DFT results

SevenNet-0 (machine-learned potential) predicts that TiZr5C3 (R3) has a minimum optical phonon frequency ω_min at the Γ point (imaginary modes negative) of 150.6 cm-1. PET-MAD-S 1.6+D3(BJ) (machine-learned potential) gives ordered Ba0.5Ca0.5As (P-6m2) a mean atomic volume of 30.8 Å³/atom. BEEF-vdW gives AsSe3S2F (P1) (remark: doubtful: it relaxed to a cell whose proportions differ from the given one's by over 8%) a calculated bandgap energy of 1.28 eV. PET-OMAD-S (machine-learned potential) gives Cd2Ge2PAs3 (C2) a minimum optical phonon frequency ω_min at the Γ point (imaginary modes negative) of 43.87 cm-1. PET-OMat-S (machine-learned potential) gives Al10NbW (P312) a mean atomic volume of 15.8 Å³/atom. r²SCAN gives Al4Ga3Sr2Si (P-4m2) a phonon resistivity ρph perpendicular to c at T = 300 K of 17.43 μΩ·cm, a 300 K lattice-scattering resistivity along c of 163.6 μΩ·cm, an electron-phonon coupling parameter of 0.451 and an electronic mean free path at T = 300 K of 8.335 nm. PET-OMat-S (machine-learned potential) gives CaZn3O4 (R-3m) (remark: without LO-TO splitting) a maximum zone-center phonon frequency (no LO-TO splitting) of 517 cm-1. PBEsol predicts that RbCN (Pmmn) (in the KCN lattice) (remark: without LO-TO splitting) has a maximum zone-center phonon frequency (no LO-TO splitting) of 2133 cm-1. PBEsol predicts that CdLiAgSiS4 (I-4) has a minimum optical phonon frequency ω_min at the Γ point (imaginary modes negative) of 47.18 cm-1, a direction-averaged optical dielectric constant of 5.776, a directionally averaged long-wavelength refractive index of 2.403 and a birefringence n∥ − n⊥ relative to the optic axis of -0.049. WC gives AlB2-type MgB2 (+4.5% [1-100]/[11-20] shear strain) a minimum optical phonon frequency ω_min at the Γ point (imaginary modes negative) of 332.9 cm-1. r²SCAN predicts that Zn3Cd2Se4Te (Imm2) has a density of 5.479 g/cm³, an average distance from each atom to its closest neighbor of 2.544 Å, a lattice parameter along the a axis of 4.177 Å, a b of 4.198 Å, a unit-cell edge length c of 29.88 Å and an average distance from the Cd site to its 4 nearest neighbors of 2.679 Å. HSE06 predicts that ordered Si0.5Ge0.5 (R-3m) (remark: without LO-TO splitting) has a maximum zone-center phonon frequency (no LO-TO splitting) of 498 cm-1. In experiments on Si0.5Ge0.5 (diamond-type random alloy, Fd-3m), the highest zone-centre phonon is 490 cm⁻¹ (film, 300 K, Raman scattering). r2SCAN+D3(BJ) predicts that BSe (R-3m) (P = 1 GPa) has a minimum optical phonon frequency ω_min at the Γ point (imaginary modes negative) of 133.7 cm-1. HSE06 predicts that GaAu2Mn (Fm-3m) has a minimum optical phonon frequency ω_min at the Γ point (imaginary modes negative) of 73.88 cm-1. r2SCAN+rVV10 predicts that AlFe4VSi2 (R-3m) (under biaxial strain of -0.75% in the (10-10) plane) has a strain energy of 2.128 meV atom⁻¹ and a direction-averaged in-plane stress σip (positive for tension) of -4.366 GPa. r2SCAN+D3(BJ)-ATM predicts that C49 TiSi2 (Cmcm) has a near-Fermi-level density of states (DOS, window half-width ≈ 0.2 eV) of 0.245 states/eV per atom.